r²SCAN predicts that Ba2IrZnO6 (Fm-3m) (at 6 GPa) (remark: not the ground state) has a V/N of 12.8 Å³/atom.
GGA-PBEsol predicts that KLiSe (#129) (external pressure of 1.5 GPa) has a V/N of 22.6 Å³/atom. In experiments on KLiSe (P4/nmm) at ambient pressure, the volume is 24.62 Å³/atom (diffraction).